DFT results

monoclinic Sn₂Si₃C₂Ge₃ in C2, substitutional iron on the tin site, 1 out of 6 | DFT-PBEsol | DOS within ~0.4 eV of EF 0.244 states/eV per atom | spin polarisation of the electronic states near the Fermi level -18.38 % | total magnetic moment per cell 1.929 μB | largest local magnetic moment (spin contribution) 1.752 μB
tetragonal Sr₂Rh₄AgSn₃ in P-4m2 | TASK | DOS within ~0.4 eV of EF 0.385 states/eV per atom
ScRh2CoC in P4/mmm, Pd substituting for Rh, 1 in 12 | DFT-PBEsol | DOS within ~0.4 eV of EF 0.419 states/eV per atom
Hf5FeSb2 in C2/c | r²SCAN+rVV10 | DOS within ~0.4 eV of EF 0.878 states/eV per atom
monoclinic Zr₂Ta₂MoC₅ in C2/m, substitutional phosphorus on the carbon site (next to 6 Ta), 1 out of 15 | DFT-PBEsol | DOS within ~0.4 eV of EF 0.285 states/eV per atom
tetragonal Fe₂CoGa in P4/mmm, neutral nitrogen at an interstitial site, 32-atom supercell | DFT-r2SCAN | DOS within ~0.4 eV of EF 0.567 states/eV per atom | spin polarisation of the electronic states near the Fermi level -38.33 % | total magnetic moment per cell 53.27 μB | largest local magnetic moment (spin contribution) 2.815 μB
hexagonal Ni₃InSn₂ in P6/mmm, substitutional magnesium on the indium site, 1 out of 6 | DFT-HSE06 | DOS within ~0.4 eV of EF 0.282 states/eV per atom
tetragonal TiTaW₂ in P4mm, neutral hydrogen at an interstitial site, 32-atom supercell | DFT-r2SCAN | DOS within ~0.4 eV of EF 0.986 states/eV per atom
trigonal SnPtS₂Te₂ in P3m1, substitutional gallium on the tin site, 25% Ga doping | r²SCAN+D3(BJ) | DOS within ~0.4 eV of EF 0.197 states/eV per atom
orthorhombic Au₃Ag in Cmmm | HSEsol (remark: doubtful) | DOS within ~0.4 eV of EF 0.221 states/eV per atom
tetragonal Mg₅InY₈Ga₂ in P4/mmm, dopant pair: middle | TM | DOS within ~0.4 eV of EF 0.789 states/eV per atom
orthorhombic La₂CuO₄, substitutional gallium on the copper site, 1 out of 4 | r²SCAN+SOC | DOS within ~0.4 eV of EF 0.080 states/eV per atom
tetragonal ScCu₄P₂ in P4₂/mnm | optPBE-vdW | DOS within ~0.4 eV of EF 0.263 states/eV per atom
monoclinic Ni₂Cu₃Ag₃Al₂ in Pm | DFT-PBEsol | DOS within ~0.4 eV of EF 0.633 states/eV per atom | spin polarisation of the electronic states near the Fermi level -12.44 % | largest local magnetic moment (spin contribution) 0.183 μB | alloy formation enthalpy from the R3m parent compounds NiCu₃Al and NiAg₃Al 27.25 meV/atom
orthorhombic Sr₃InGaSn₂ in Imm2 | MS0 | DOS within ~0.4 eV of EF 0.316 states/eV per atom
tetragonal Ag₅Cu₄ in I4mm | DFT-r2SCAN | DOS within ~0.4 eV of EF 0.278 states/eV per atom
orthorhombic SrMg₂Rh in Cmcm, substitutional lithium on the magnesium site, 1 out of 16 | r²SCAN+SOC | DOS within ~0.4 eV of EF 0.478 states/eV per atom
monoclinic Pd₂As₃N in P2₁ | DFT-r2SCAN | DOS within ~0.4 eV of EF 0.279 states/eV per atom | alloy formation enthalpy from the Pa-3 parent compounds PdN₂ and PdAs₂ 215.6 meV/atom
monoclinic B₄NP₂As in Cm, substitutional zinc on the boron site (next to 3 As and 1 P), 1 out of 16 | HISS | DOS within ~0.4 eV of EF 0.015 states/eV per atom
monoclinic Ta₃W₂Mo₃P₈ in Pm, neutral vacant phosphorus site (site 8 of 8), 32-atom supercell | DFT-r2SCAN | DOS within ~0.4 eV of EF 0.442 states/eV per atom
monoclinic P₂Te₃ in C2/m | vdW-DF3-opt1 | DOS within ~0.4 eV of EF 0.242 states/eV per atom
hexagonal TiPdGe in P-62m, substitutional niobium on the palladium site, 11.1% Nb doping | r²SCAN+SOC | DOS within ~0.4 eV of EF 0.559 states/eV per atom
3R-LiTiS2 in R-3m | rSCAN | DOS within ~0.4 eV of EF 0.536 states/eV per atom
γ′-Ni₃Al in Pm-3m | DFT-PBEsol | DOS within ~0.4 eV of EF 0.964 states/eV per atom | spin polarisation of the electronic states near the Fermi level -23.75 % | largest local magnetic moment (spin contribution) 0.240 μB; vs lab value: ordered moment = 0.075 μB (cubic Cu3Au type (L1_2), for Ni, magnetisation)
TiPdCuIn in F-43m, neutral Ti-on-Pd antisite, 32-atom cell | HSEsol | DOS within ~0.4 eV of EF 0.537 states/eV per atom
orthorhombic Y₅Ge₃ in Fmmm, neutral carbon at an interstitial site, 32-atom supercell | r²SCAN+SOC | DOS within ~0.4 eV of EF 0.678 states/eV per atom
Sn3Si4C3 in Cm | DFT-PBEsol | DOS within ~0.4 eV of EF 0.189 states/eV per atom
Ta2Nb4As3P3 in Cm | BEEF-vdW | DOS within ~0.4 eV of EF 0.261 states/eV per atom
hexagonal MgNiO₂ in P-6m2 | DFT-PBEsol | DOS within ~0.4 eV of EF 0.527 states/eV per atom | spin polarisation of the electronic states near the Fermi level -19.54 % | largest local magnetic moment (spin contribution) 0.375 μB
PbCd3SnTe5 in Cm | DFT-PBEsol | DOS within ~0.4 eV of EF 0.207 states/eV per atom
tetragonal LaPdGa₅ in P4/mmm, neutral vacant gallium site (3-fold site), 28-atom supercell | DFT-HSE06 | DOS within ~0.4 eV of EF 0.321 states/eV per atom
Zr3VIn2C2 in P3m1, P substituting for C (next to 3 V and 3 Zr), 1 in 8 | r²SCAN+D3(BJ)-ATM (remark: doubtful: the cells may be in different spin or electronic states, so their differences needn't come from the stated change) | DOS within ~0.4 eV of EF 0.409 states/eV per atom | total magnetic moment per cell 2.352 μB